Calculated properties

formula	symmetry	case	method	remark	result	measured
YAu	#63	(100) surface plane, 5.5 Å film	DFT-HSE06	-	calculated band gap E_g 0.00 eV	-
double perovskite Ba₂CoReO₆	-	niobium on the rhenium site, 1 in 4	DFT-r2SCAN	not the ground state	calculated ε(lowest unoccupied) − ε(highest occupied) 0.000 eV	-
La2Ag2O5	C2/m	Zn substituting for Ag, 1 in 8	DFT-r2SCAN	-	substitution energy E_sub -2.32 eV	-
BeLa₃LuS₇	#173	phosphorus on the sulfur site (site 1 of 3), 1 in 14	DFT-PBEsol	-	substitution energy E_sub 3.20 eV	-
TiIrZn2	F-43m	(110) surface, 10.8 Å film	DFT-r2SCAN	doubtful: the cell's symmetry or starting geometry may have kept it from a lower structure	E_surf 1.70 J/m²	-
La₂Ir	#164	(101̄0) surface plane, 3.6 Å film	MGGAC	-	density of states within about 0.2 eV of the Fermi energy 1.700 states/eV per atom	-
Fe₂Pt₂Ni₅	#12	-	vdW-DF-cx	-	density of states within about 0.2 eV of the Fermi energy 1.140 states/eV per atom; spin polarization near the Fermi level -68.76 %; largest atomic spin magnetic moment 2.833 μB	-
NaGeSbO₅	#15	aluminum on the germanium site, 1 in 6	DFT-PBEsol	-	substitution energy E_sub -0.88 eV	-
Ge₁₃Si₃	#160	-	DFT-PBEsol	doubtful: it relaxed to a cell whose proportions differ from the given one's by over 8%	calculated largest eigenvalue gap in the neighborhood of the Fermi level 0.268 eV; calculated ε(lowest unoccupied) − ε(highest occupied) 0.268 eV	-
MoP	#194	neutral interstitial phosphorus, under +1% of biaxial strain in the (0001) plane, 36-atom cell	optB88-vdW	-	density of states within about 0.4 eV of the Fermi energy 0.405 states/eV per atom	-
Mn₂GaGe	#107	(110) surface plane, 3.8 Å film	PBEsol+DMFT	-	largest screened d-shell local moment in the paramagnetic phase 3.806 μB; largest instantaneous d-shell magnetic moment 3.900 μB	-
ThNiAl	#189	(101̄0) surface plane, 18.0 Å film	MGGAC	-	density of states within about 0.2 eV of the Fermi energy 0.536 states/eV per atom	-
TaNb₂SiC₄	#156	-	DFT-HSE06	-	density of states within about 0.4 eV of the Fermi energy 0.342 states/eV per atom	-
Hg₂Zn₂STe₃	#8	(010) surface plane, 10.8 Å film	r2SCAN-L	doubtful: it includes the strain energy of another functional's geometry	E_surf 0.16 J/m²	-
PtNi₂	#12	(100) surface plane, 3.9 Å film	DFT-r2SCAN	-	density of states within about 0.2 eV of the Fermi energy 0.826 states/eV per atom; spin polarization near the Fermi level -55.95 %; largest atomic spin magnetic moment 1.151 μB	-
Mg₂PdGa₈	#65	lead on the gallium site (site 1 of 3), 1 in 24	optB88-vdW	-	density of states within about 0.4 eV of the Fermi energy 0.365 states/eV per atom	-
Ti₂S₃	#148	-	GFN1-xTB (tight binding)	-	density of states within about 0.4 eV of the Fermi energy 2.591 states/eV per atom	-
Ga₅P₂AsSb₂	#44	(010) surface plane, 8.1 Å film	r2SCAN+rVV10	-	E_vac − E_VBM 4.84 eV	-
La₆As₂P₃S	#2	selenium on the phosphorus site (site 2 of 2), 1 in 9	SCAN+rVV10	-	density of states within about 0.4 eV of the Fermi energy 0.241 states/eV per atom	-
CsHgBrCl₂	#11	-	DFT-r2SCAN	-	average nearest-neighbor distance for chlorine atoms 2.478 Å	-
SrVCoP₂	#119	-	WC	doubtful: it includes the strain energy of another functional's geometry	formation energy -0.90 eV/atom	-
Bi2Se2Te	Immm	-	DFT-r2SCAN	-	calculated E_g^dir 0.659 eV	Bi2Se2Te (alloy, R-3m): band gap 0.25 eV (ARPES at 10-80 K)
Sc5Bi	Cmmm	(100) surface, 4.5 Å film	DFT-r2SCAN	-	work function Φ 3.30 eV	-
PdNi₄	#12	-	DFT-r2SCAN	-	density of states within about 0.2 eV of the Fermi energy 1.274 states/eV per atom; spin polarization near the Fermi level -78.70 %; largest atomic spin magnetic moment 0.788 μB	-